LiOH (P4/nmm): calculated and measured properties

Cohesive energy
- experiment: 266.48 kcal/mol, or 3.8519 eV per atom (single crystal, atomization enthalpy at 298.15 K)
- experiment: 1111.1 kJ/mol, or 3.8387 eV per atom (298.15 K, atomisation enthalpy at 298 K)
- experiment: 263.68 kcal/mol, or 3.8114 eV per atom (single crystal, 0 K)
- calculated, AFQMC, on the r2SCAN+rVV10 structure: 3.93 eV/atom
- calculated, r2SCAN+rVV10: 3.93 eV/atom
- calculated, diffusion Monte Carlo, on the r2SCAN+rVV10 structure: 3.95 eV/atom
- calculated, DFT-r2SCAN: 3.89 eV/atom
- calculated, diffusion Monte Carlo on cohesion (with LDA's fixed nodes): 3.94 eV/atom
- calculated, RPA, on the r2SCAN+rVV10 structure: 3.74 eV/atom
- calculated, DFT-PBE: 3.89 eV/atom

Bulk modulus
- experiment: 11.4 GPa (neutron powder diffraction)
- calculated, PBE+D3(BJ): 26.15 GPa
- calculated, MACE-MPA-0+D3(BJ) (machine-learned potential): 31.31 GPa
- calculated, r2SCAN+rVV10: 26 GPa
- calculated, DFT-r2SCAN: 22 GPa
- calculated, r2SCAN+D4: 24 GPa